First-principles data

At the r2SCAN+D3(BJ) level, rhombohedral S3 Se2 Te1 Ti3 in R3 (+2.4% uniaxial strain along [0001]) (remark: without LO-TO splitting) shows a highest zone-center phonon frequency of 363 cm⁻¹.
According to PET-OMat-S (machine-learned potential), trigonal Al2 B4 P1 Sb5 in P3m1 (remark: without LO-TO splitting) has a highest zone-center phonon frequency of 640 cm⁻¹.
According to HSE06, trigonal tungsten titanium vanadium carbide (W3TiV2C6) in P3m1 has a density of states within about 0.4 eV of the Fermi level of 0.391 states/eV per atom.
At the LAK level, orthorhombic hafnium tantalum nickel silicide (HfTaNi4Si4) in Cmmm shows a density of states within about 0.4 eV of the Fermi level of 0.514 states/eV per atom.
At the PET-OMat-S (machine-learned potential) level, cubic Hf-Zn compound Hf3Zn in Pm-3m shows a longitudinal speed of sound in a polycrystal of 3.841 km/s, a transverse speed of sound in a polycrystal of 2.173 km/s and an elastic Debye temperature of 264.9 K.
According to r2SCAN, trigonal zirconium titanium niobium nitride (Zr2TiNbN4) in P3m1 has a formation energy of -1.68 eV per atom.
According to GLLB-SC, trigonal indium aluminum phosphide (InAl3P4) in P3m1 (+4.5% shear strain between [0001] and [1-100]) has a theoretical band gap of 2.50 eV.
According to r2SCAN+rVV10, tetragonal Pb4 Se1 Te3 in P4/mmm (+3% biaxial strain in the (110) plane, other dimensions held) has an energy relative to the unstrained cell of 21.83 meV/atom and a mean in-plane stress, positive in tension of 3.286 GPa.
According to r2SCAN, chalcopyrite zinc silicon arsenide in I-42d has a lattice constant a of 5.606 Å, a lattice constant c of 10.93 Å, a density of 4.706 g/cm³, a mean distance to the nearest neighbour of 2.387 Å, a shortest distance from Si to its first shell of neighbours of 2.366 Å and a longest distance from Si to its first shell of neighbours of 2.366 Å. Experiment gives ZnSiAs2 (I-42d) a = 5.61, c = 10.88 Å and a density of 4.7 g/cm³ (chalcopyrite).
At the Stillinger-Weber (force field) level, trigonal Hg6 S2 Se1 Te3 in P3m1 shows a lowest optical phonon at the zone centre (negative if imaginary) of 20.18 cm⁻¹.
At the r2SCAN+rVV10 level, rhombohedral tin indium selenide (SnIn2Se4) in R-3m shows a density of states within about 0.2 eV of the Fermi level of 0.072 states/eV per atom.
According to r2SCAN, tetragonal Mo-V compound MoV4 in I4/m (on the lattice of MoFe4) (remark: without LO-TO splitting) has a highest zone-center phonon frequency of 321 cm⁻¹.